Task: estimate the PBEsol result for Ba2AlTaO6 [P4/mmm, No. 123] ((001)-plane biaxial strain: -1%).
Answer: static dielectric constant 35.4

Task: estimate the MACE-MPA-0 (machine-learned potential) result for Co2NCl [P3m1] (remark: doubtful: it relaxed to a cell whose proportions differ from the given one's by over 8%).
Answer: formation energy -0.03 eV per atom

Q: What does r2SCAN+SOC give for B4N3P [C2/m]?
A: The density of states within about 0.4 eV of the Fermi level is 0.070 states/eV per atom.

Task: estimate the HSE06@PBE result for a two-dimensional (2D) nanosheet of Tl2O.
Answer: calculated smallest direct gap 1.476 eV

Q: What does PBEsol give for zinc blende CdTe [F-43m, No. 216]?
A: The shear modulus (Hill average) is 14.09 GPa, the Young's modulus (Hill average) is 38.00 GPa, the Poisson's ratio (Hill average) is 0.348, the longitudinal speed of sound in a polycrystal is 3.224 km/s, the transverse speed of sound in a polycrystal is 1.557 km/s and the elastic Debye temperature is 160.4 K.
When CdTe (F-43m) is measured, the shear modulus is 14.2 GPa, the Young's modulus is 37 GPa (zincblende), the Poisson's ratio is 0.4, the longitudinal speed of sound is 3.35 km/s (zincblende), the transverse speed of sound is 1.7 km/s (zincblende, 300 K) and the Debye temperature is 163 K (zinc blende, from elastic constants).

Task: estimate the r²SCAN result for Sc2Al3BN6 [Cm, No. 8].
Answer: density 3.418 g/cm³, mean distance to the nearest neighbour 1.810 Å, lattice constant a 11.43 Å, lattice constant b 3.157 Å, lattice constant c 7.288 Å and β of the conventional cell 100.9 °

Task: estimate the PBEsol result for hcp Mg [P63/mmc].
Answer: density 1.800 g/cm³, mean distance to the nearest neighbour 3.154 Å, lattice constant a 3.176 Å, lattice constant c 5.131 Å and mean distance from the Mg site to its 12 nearest neighbours 3.165 Å
Experiment gives it a density of 1.74 g/cm³ (hex) and a = 3.209, c = 5.209 Å (hcp).

Q: What does LDA give for SrAl2ZrO6 [I-42m, No. 121]?
A: The electron effective mass is 1.22 electron masses.

Q: What does SevenNet-0 (machine-learned potential) give for Ba2LaPO6 [Fm-3m] (remark: without LO-TO splitting)?
A: The highest zone-center phonon is 738 cm⁻¹.

Q: What does LAK give for fcc Pd (-3% (001) biaxial strain, out-of-plane dimension fixed)?
A: The calculated band gap is 0.00 eV.
When unstrained Pd (Fm-3m) is measured, the band gap is 0 eV (a metal, no gap).

Q: What does MACE-MPA-0 (machine-learned potential) give for AlGe2TaO6 [Fm-3m, No. 225]?
A: The volume is 11.6 Å³ per atom.

Task: estimate the PBEsol result for NiAgCu2 [P21/m] (-1% biaxial strain in the (010) plane).
Answer: volume 12.4 Å³ per atom

Task: estimate the HSE06@PBE result for Ga3PAs2 [Cm, No. 8] (uniaxial strain ε = -2% along [010]).
Answer: calculated smallest direct gap 1.310 eV

Q: What does Stillinger-Weber (force field) give for a two-dimensional (2D) nanosheet of ordered MoSe1.75S0.25 (biaxially strained in plane by +2%)?
A: The energy relative to the unstrained cell is 9.856 meV/atom and the mean in-plane stress, positive in tension is 2.420 N/m.

Task: estimate the LDA result for body-centered cubic Ta.
Answer: volume 17.3 Å³ per atom
When it is measured, the volume is 18.01 Å³/atom (diffraction).

Q: What does PBE give for a two-dimensional (2D) nanosheet of YI3 (keeping the SbI3 lattice)?
A: The calculated band gap is 3.10 eV.